Calculated properties

Ca₂Mg₂As₂O (I4/mmm) | r2SCAN+rVV10 | volume per atom 18.8 A^3/atom
Sr₂H₃I (P3̄m1) | DFT (r2SCAN) | volume per atom 19.9 A^3/atom
Si₂Se (Pmmn) | rev-vdW-DF2 | volume per atom 22.0 A^3/atom
Zr₃V₃C (Fd3̄m) | DFT (r2SCAN) | volume per atom 16.6 A^3/atom
In2GeI8 (C2/m) | r2SCAN+rVV10 | volume per atom 41.5 A^3/atom
CuMgInTe₃ (I4̄2d) | r2SCAN+rVV10 | volume per atom 31.0 A^3/atom
Tb₅GeSi₂ (I4/mcm), spin-paired calculation | DFT (r2SCAN) | volume per atom 24.4 A^3/atom
nisbite (nickel diantimonide) | DFT (r2SCAN) | volume per atom 21.1 A^3/atom; vs experiment: volume = 20.95 Å³/atom (diffraction)
HfZr2Rh3 (P-3m1) | DFT-PBEsol | volume per atom 17.1 A^3/atom
Dy₂NiMnO₆ (P2₁/c) | r2SCAN+U | volume per atom 10.8 A^3/atom
SbHPOCl₃F₆ (Pnma) | r2SCAN+rVV10 | volume per atom 17.5 A^3/atom
AgVAs₂S₆ (P1) | r2SCAN+rVV10 | volume per atom 21.2 A^3/atom